Calculated properties

Within DFT-PBEsol, wurtzite InN (P63mc) is found to have a lowest optical phonon at the zone centre (negative if imaginary) of 83.61 cm⁻¹. WGe2SiO8 (P3) was studied in rev-vdW-DF2, where its lattice constant a equals 5.193 Å, its lattice constant c equals 10.33 Å, its density equals 3.338 g/cm³ and its mean distance to the nearest neighbour equals 1.721 Å. Within DFT-PBE, Ga₃Sc₂InN₆ (P3m1) is found to have an energy of formation of -0.54 eV per atom. Within DFT-PBE, SrCeO₃ (P3m1) is found to have a static permittivity of 28.1. Ba₂SnTiO₆ (P4mm) was studied in DFT-PBE, where its energy relative to the Pmm2 structure equals -7.38 meV/atom. Pb₂ZrTiO₆ (Amm2) (-0.75% biaxial strain in the (001) plane) was studied in PBE+U, where its mean electron mass equals 0.33 electron masses. Within TPSS, wurtzite-derived MgGeN₂ (-2.25% biaxial strain in the (001) plane) is found to have a mean electron mass of 0.24 electron masses. Hf3Zr3SiC2N3 (Cm) (+1.6% biaxial strain in the (001) plane) was studied in DFT (LDA), where its density of states within about 0.4 eV of the Fermi level equals 0.284 states/eV per atom. Co₅Pt₃Ni₂ (P2/m) was studied in MACE-MPA-0 (machine-learned potential), where its shear modulus (Hill average) equals 109.3 GPa, its Young's modulus (Hill average) equals 282.7 GPa, its Poisson's ratio (Hill average) equals 0.293, its longitudinal speed of sound in a polycrystal equals 5.333 km/s, its transverse speed of sound in a polycrystal equals 2.885 km/s and its elastic Debye temperature equals 411.8 K. Hf₅TaN₆ (P2/m) was studied in DFT (LDA), where its theoretical band gap equals 0.00 eV. Within DFT-PBE, S (Cmmm) is found to have a volume of 17.1 Å³ per atom. In experiments on S (Fddd), the volume is 25.76 Å³/atom (298 K, diffraction). BiScO₃ (R3m) was studied in DFT-r2SCAN, where its density equals 6.794 g/cm³, its mean distance to the nearest neighbour equals 2.057 Å, its lattice constant a equals 5.857 Å, its lattice constant c equals 7.450 Å and its mean distance from the Sc site to its 6 nearest neighbours equals 2.125 Å. In₂GaP₃ (Imm2) (on the lattice of In2GaAs3) was studied in PET-OMat-S (machine-learned potential), where its shear modulus (Hill average) equals 31.81 GPa, its Young's modulus (Hill average) equals 72.37 GPa, its Poisson's ratio (Hill average) equals 0.138, its longitudinal speed of sound in a polycrystal equals 4.388 km/s, its transverse speed of sound in a polycrystal equals 2.844 km/s and its elastic Debye temperature equals 307.3 K. MgCuO₂ (P4mm) (at 8 GPa) was studied in rev-vdW-DF2, where its density equals 4.656 g/cm³, its mean distance to the nearest neighbour equals 1.937 Å, its shortest distance from O to its first shell of neighbours equals 1.919 Å, its longest distance from O to its first shell of neighbours equals 2.013 Å and its change in volume equals -18.47 %. ZrNiSi₂ (Pmn2₁) (+0.8% biaxial strain in the (001) plane) was studied in DFT-PBE, where its volume equals 14.6 Å³ per atom. Ge2SiN4 (Pm) was studied in HSE06@PBE, where its theoretical band gap equals 4.40 eV. Nb2S5 (I4/mmm) (at 7.5 GPa) was studied in DFT-r2SCAN, where its density of states within about 0.2 eV of the Fermi level equals 0.347 states/eV per atom. Within DFT-PBEsol, a two-dimensional crystal of BiSbSe₃ (+1% biaxial strain in its plane) is found to have a theoretical band gap of 0.52 eV. Li₂Co₃TaO₈ (R3̄m) was studied in PET-OMat-S (machine-learned potential), where its shear modulus (Hill average) equals 62.74 GPa, its Young's modulus (Hill average) equals 162.1 GPa, its elastic constant C11 equals 217.1 GPa, its elastic constant C12 equals 92.20 GPa, its elastic constant C13 equals 76.26 GPa and its elastic constant C33 equals 243.2 GPa. A sheet of C (-1.5% uniaxial strain along a shortest lattice vector) was studied in DFT-PBE, where its energy relative to the unstrained cell equals 7.346 meV/atom and its uniaxial stress, positive in tension equals -5.364 N/m. ordered Ge₀.₂₅Si₀.₇₅ (P3m1) (-2% biaxial strain in the (10-10) plane) was studied in DFT-HSE06, where its theoretical smallest direct gap equals 1.043 eV. ordered Ge₀.₅Si₀.₅O₂ (Cmmm) (-0.8% biaxial strain in the (001) plane) was studied in rigid-ion Morse (force field), where its lowest optical phonon at the zone centre (negative if imaginary) equals 178.6 cm⁻¹. Within r2SCAN0, B₆P₃AsSb₂ (Pm) is found to have a theoretical smallest direct gap of 2.041 eV. Li2GaInO4 (C2/m) was studied in DFT-PBEsol, where its mean distance from the In site to its 6 nearest neighbours equals 2.170 Å. Within DFT-r2SCAN, Ag₂PdBr₄ (P4/mmm) is found to have a volume of 26.4 Å³ per atom. argutite (GeO₂) was studied in DFT-r2SCAN, where its theoretical band gap equals 2.27 eV. Experimentally, GeO2 (P42/mnm) has a band gap of 4.68 eV (rutile). Within DFT-PBEsol, a sheet of Bi2SeTe2 (remark: doubtful) is found to have an ionization potential of 5.38 eV. Within PET-OMat-S (machine-learned potential), RuNiSi₂ (Pmc2₁) (remark: without LO-TO splitting) is found to have a top optical phonon of 432 cm⁻¹. PdPb2 (I4/mcm) was studied in WC, where its density of states within about 0.2 eV of the Fermi level equals 0.504 states/eV per atom. TiSn4S8Se2 (P3m1) was studied in DFT-r2SCAN (remark: doubtful: it includes the strain energy of another functional's geometry), where its energy of formation equals -0.64 eV per atom. Within PBE+D3(BJ), Pt₂SSe₂Te (Pm) is found to have a lattice constant a of 4.926 Å, a lattice constant b of 3.792 Å, a lattice constant c of 6.560 Å, a density of 9.592 g/cm³, a mean distance to the nearest neighbour of 2.491 Å and a β of the conventional cell of 90.77 °. CoNiSi (P6₃/mmc) (on the lattice of PdNiSi) was studied in DFT (LDA), where its density of states at the Fermi level equals 0.913 states/eV per atom and its largest spin moment on one atom equals 0.000 μB.